First-principles data

According to bond-order (force field), zinc-blende gallium(III) arsenide in F4̄3m, No. 216 (-0.8% strain applied along the [110] axis) has a mean atomic volume of 22.6 Å^3/atom. Experimentally, unstrained GaAs (F-43m) has a volume of 22.59 Å³/atom (diffraction).